Calculated properties

We ran r²SCAN+D4 on Ti2AlN MAX phase and found that its orientation-averaged shear modulus G is 133 GPa, its effective isotropic Young modulus Y is 316 GPa, its effective isotropic Poisson ratio is 0.191, its elastic stiffness coefficient c11 is 345 GPa, its elastic stiffness coefficient c12 is 73.5 GPa and its elastic stiffness coefficient c13 is 95.2 GPa. Experimentally, it has a shear modulus of 112 GPa (ultrasonic pulse echo), a Young's modulus of 286 GPa (MAX phase, hexagonal) and a Poisson's ratio of 0.18 (MAX phase, hexagonal).
When cubic Na2S is calculated with PBE+D3, the orientation-averaged shear modulus G is 19.1 GPa, the effective isotropic Young modulus Y is 47.9 GPa, the effective isotropic Poisson ratio is 0.250, the elastic stiffness coefficient c11 is 57.6 GPa, the elastic stiffness coefficient c12 is 19.1 GPa and the elastic stiffness coefficient c13 is 19.1 GPa. In the lab, Na2S (Fm-3m) shows a C11 of 81.4 GPa (antifluorite) and a C12 of 33.4 GPa (antifluorite).
We ran vdW-DF2 on beta-NaBH4 (No. 137) and found that its orientation-averaged shear modulus G is 10.1 GPa, its effective isotropic Young modulus Y is 26.2 GPa and its effective isotropic Poisson ratio is 0.293.
When K2Ca(CO3)2 (R-3m) is calculated with optB88-vdW, the orientation-averaged shear modulus G is 23.2 GPa, the effective isotropic Young modulus Y is 61.0 GPa, the effective isotropic Poisson ratio is 0.313, the elastic stiffness coefficient c11 is 130 GPa, the elastic stiffness coefficient c12 is 43.7 GPa and the elastic stiffness coefficient c13 is 33.6 GPa.
We ran PBE0 on rhodochrosite (MnCO3) (No. 167) and found that its orientation-averaged shear modulus G is 46.5 GPa, its effective isotropic Young modulus Y is 122 GPa, its effective isotropic Poisson ratio is 0.311, its elastic stiffness coefficient c11 is 212 GPa, its elastic stiffness coefficient c12 is 90.3 GPa and its elastic stiffness coefficient c13 is 70.7 GPa. Measurements on it find a C11 of 224 GPa (Brillouin scattering), a C12 of 93 GPa (Brillouin scattering) and a C13 of 76 GPa (Brillouin scattering).
We ran r²SCAN+D3 on jacobsite (MnFe2O4) (remark: D3 may have made this false) and found that its orientation-averaged shear modulus G is 61.5 GPa, its effective isotropic Young modulus Y is 165 GPa, its effective isotropic Poisson ratio is 0.342, its elastic stiffness coefficient c11 is 228 GPa, its elastic stiffness coefficient c12 is 147 GPa and its elastic stiffness coefficient c13 is 147 GPa.
When filled skutterudite LaRu4Sb12 is calculated with rVV10, the orientation-averaged shear modulus G is 45.9 GPa, the effective isotropic Young modulus Y is 117 GPa, the effective isotropic Poisson ratio is 0.276, the elastic stiffness coefficient c11 is 174 GPa, the elastic stiffness coefficient c12 is 44.1 GPa and the elastic stiffness coefficient c13 is 44.1 GPa. Experimentally, it has a C11 of 167.6 GPa (single crystal, 77 K, ultrasound).
We ran r²SCAN0 on perovskite NaOsO3 and found that its orientation-averaged shear modulus G is 110 GPa, its effective isotropic Young modulus Y is 275 GPa, its effective isotropic Poisson ratio is 0.247, its elastic stiffness coefficient c11 is 328 GPa, its elastic stiffness coefficient c12 is 80.6 GPa and its elastic stiffness coefficient c13 is 159 GPa.
When GdAl2 (Fd-3m) is calculated with HSE06+D3, the orientation-averaged shear modulus G is 78.4 GPa, the effective isotropic Young modulus Y is 182 GPa, the effective isotropic Poisson ratio is 0.163, the elastic stiffness coefficient c11 is 201 GPa, the elastic stiffness coefficient c12 is 34.8 GPa and the elastic stiffness coefficient c13 is 34.8 GPa. In the lab, it shows a C11 of 161 GPa and a C12 of 34.92 GPa (4 K, measured elastic constants).
We ran r2SCAN on pyrite-type RuO2 and found that its orientation-averaged shear modulus G is 159 GPa, its effective isotropic Young modulus Y is 398 GPa, its effective isotropic Poisson ratio is 0.251, its elastic stiffness coefficient c11 is 451 GPa, its elastic stiffness coefficient c12 is 175 GPa and its elastic stiffness coefficient c13 is 175 GPa.
When beta-LiGaO2 is calculated with PBEsol, the orientation-averaged shear modulus G is 46.6 GPa, the effective isotropic Young modulus Y is 119 GPa, the effective isotropic Poisson ratio is 0.280, the elastic stiffness coefficient c11 is 169 GPa, the elastic stiffness coefficient c12 is 70.0 GPa and the elastic stiffness coefficient c13 is 54.0 GPa.
When L12-ordered CoPt3 is calculated with PBE, the orientation-averaged shear modulus G is 91.2 GPa, the effective isotropic Young modulus Y is 242 GPa, the effective isotropic Poisson ratio is 0.326, the elastic stiffness coefficient c11 is 322 GPa, the elastic stiffness coefficient c12 is 186 GPa and the elastic stiffness coefficient c13 is 186 GPa. Measurements on CoPt3 (Pm-3m) find a C11 of 297 GPa (L12 ordered (Cu3Au type), single crystal, 300 K, inelastic neutron scattering).